Simulation summary

Formula & Symmetry & System & lab value & Method & Remark & Result \\
\hline
La$_{2}$CdO$_{4}$ & #227 & - & - & r2SCAN & - & calculated band gap 2.52 eV \\
Cu$_{2}$Sc$_{2}$O$_{5}$ & #33 & - & volume 11.26 Å³/atom (diffraction) & r2SCAN+U & - & mean atomic volume 11.2 Å3/atom \\
Os$_{2}$Ge$_{3}$ & #116 & - & - & HSE06 & - & HSE06 Fermi surface complexity factor for electrons 1.9; HSE06 conduction-band effective mass in the light-mass direction 1.51 m₀; HSE06 conduction-band effective mass in the heavy-mass direction 1.89 m₀; minimum vertical separation between the two lowest conduction bands near the CBM (HSE06) 0.13 eV; assured HSE06 conduction-band complexity factor 1.7; assured electron DOS mass m$_{de}$ calculated with the HSE06 hybrid functional 1.76 m₀ \\
La$_{2}$Co$_{2}$Ge$_{2}$N & #12 & double counting: fixed, bands: r2scan, kelvin: 600, wavelength: 5000 & - & r2SCAN+DMFT at 600 K with no U on the anions and a fixed double counting & - & paramagnetic gap from the DMFT optics calculation 0.0 eV; DMFT-calculated reflectivity R at λ = 5000 nm 86 %; DMFT absorption coefficient at 5000 nm 27.4 per μm; conductivity spectral weight from 0 to 0.5 eV in DMFT, normalised to its band-theory value 93 %; solar-weighted absorptance of a smooth, flat surface from dynamical mean-field theory 48.9 %; visible light transmittance of a 10 nm metal film (DMFT) 31 % \\
orthorhombic nickel(II) arsenate & - & - & - & r2SCAN+U & - & calculated minimum direct band gap 3.12 eV; calculated electronic band gap E$_{g}$ with SOC included 3.00 eV \\
CuGePS & #160 & temperature: 600, bands: hse06, doping: 19 & - & Boltzmann transport at a constant relaxation time (r2SCAN's bands fitted to HSE06's, with spin-orbit coupling) & - & Seebeck coefficient at 600 K and a hole concentration of 10¹⁹ cm⁻³ in the constant relaxation time approximation 397 μV K⁻¹; conductivity mass of holes (p = 10¹⁹ cm⁻³, T = 600 K) 0.54 m₀; N$_{v}$*K* (p-type, 10¹⁹ cm⁻³, 600 K) 2.9; peak thermoelectric power factor (PF) for holes at 600 K with a constant relaxation time of 10 fs 24.3 μW/(cm K²); peak thermoelectric power factor (PF) for holes along the most favourable axis at 600 K with a constant relaxation time of 10 fs 30.6 μW/(cm K²); p-type power factor anisotropy at 600 K (best-axis peak over worst-axis value at the same doping) 2.6 \\
La$_{4}$As$_{3}$S & #65 & - & - & r2SCAN+rVV10 & - & ΔH$_{f}$ -2.02 eV/atom \\
CuSbTe2 & Pnma & wavelength: 940, thickness: 800, diameter: 10, bias: 2.8, gap: HSE06, bands: hse06 & - & AMSET (on HSE06's bands) & - & electron mobility (μ$_{e}$) in the PD 123.5 cm2/V·s; μ$_{h}$ (photodiode) 28.1 cm2/V·s \\
Hf$_{3}$InC$_{2}$ MAX phase & - & - & - & r2SCAN & - & bulk modulus 160 GPa \\
KSrLaWO$_{6}$ & #134 & - & - & HSE06 & - & ΔH$_{f}$ -2.69 eV/atom \\
B$_{2}$Fe$_{2}$Ho & I4/mmm, tetragonal & - & - & r2SCAN & 4f moments left out & largest atomic magnetic moment 1.77 μB; saturation magnetization 0.63 T; unsigned degree of spin polarisation at E$_{F}$ 24 %; ferromagnetic stabilization energy relative to the lowest competing magnetic order 5 meV per magnetic atom \\
Sc$_{3}$GeN$_{2}$ & #194 & - & - & anisotropic Eliashberg theory in r2SCAN & - & T$_{c}$ (anisotropic Eliashberg, r2SCAN, any SOC correction included) 2.0 K \\
W$_{2}$SbAs$_{3}$O$_{12}$ & #6 & - & - & Boltzmann equation in r2SCAN & - & r2SCAN BTE coherent share of κ$_{lat}$ at room temperature 6.72 %; ratio of maximum to minimum directional lattice thermal conductivity at room temperature from the Boltzmann transport equation with the r2SCAN functional 1.79; lattice thermal conductivity along the least conductive direction at room temperature (BTE, r2SCAN) 4.01 W/m·K; average phonon linewidth-to-frequency ratio at room temperature from the Boltzmann transport equation with r2SCAN 1.75 %; orientation-averaged phonon thermal conductivity at room temperature from r²SCAN Boltzmann transport calculations 5.18 W/m·K \\
VSO4 & Cmcm & - & - & r2SCAN+U & - & mean atomic volume 11.6 Å3/atom \\
Cr3S4-type FeTi$_{2}$S$_{4}$ & #12 & - & - & r2SCAN & - & largest atomic magnetic moment 3.05 μB; saturation magnetization 0.21 T; unsigned degree of spin polarisation at E$_{F}$ 65 %; ferromagnetic stabilization energy relative to the lowest competing magnetic order 9 meV per magnetic atom \\
Be$_{2}$Ge$_{2}$As$_{3}$P & #5 & - & - & r2SCAN & - & ΔH$_{f}$ -0.27 eV/atom \\
Ca$_{2}$Bi$_{2}$Se$_{5}$ & #164 & - & - & r2SCAN+rVV10 & - & lattice thermal conductivity along the a axis at room temperature from the Boltzmann transport equation with r2SCAN 3.18 W/m·K; b-axis κ$_{l}$ at room temperature obtained by solving the BTE with the r²SCAN functional 3.18 W/m·K; lattice thermal conductivity along the c axis at room temperature (BTE, r2SCAN) 0.82 W/m·K; Λ at κ$_{cum}$/κ$_{L}$ = 0.5 (r2SCAN phonon BTE, 300 K) 22.7 nm; lattice contribution to the thermal conductivity at room temperature (directional average, single isotope per element, r2SCAN + BTE) 2.42 W/m·K; Γ$_{4ph}$/Γ$_{total}$ of heat-carrying phonons at room temperature (r2SCAN, BTE) 6.5 % \\
Rh$_{4}$SnSb & #63 & - & - & r2SCAN & - & bulk modulus 185 GPa \\
Y$_{3}$Pd$_{2}$ & #148 & (11$\bar{2}$0) surface & - & r2SCAN+rVV10 & - & WF 3.02 eV \\
Cu$_{5}$O$_{2}$(AsO$_{4}$)$_{2}$ & #2 & - & - & r2SCAN+U with the gap of HSE06, with independent particles & - & extinction coefficient k of the film at 193 nm 0.48; n$_{film}$(193 nm) 1.97 \\
ZrZn$_{2}$Ga & #123 & - & - & r2SCAN & - & density ρ 7.39 g/cc; energy relative to competing phases -11 meV atom⁻¹; cohesive energy 3.34 eV/atom; electronic DOS g(E$_{F}$) 0.29 per eV per atom \\
inverse perovskite Tm$_{3}$InN & - & - & - & r2SCAN+rVV10, for the best-conducting or the mean polarisation & - & photon energy at which the interband ε$_{2}$ reaches 1 for the best-conducting or the mean polarization 1.19 eV; lowest plasmon energy ħω_p (highest-conductivity or averaged polarization) 0.78 eV \\
CaBe$_{2}$As$_{2}$ & #164 & - & - & HSE06 & - & calculated band gap 1.25 eV \\
ZnIn$_{2}$GeN$_{4}$ & #121 & - & - & HSE06+D3 & - & calculated band gap 1.69 eV \\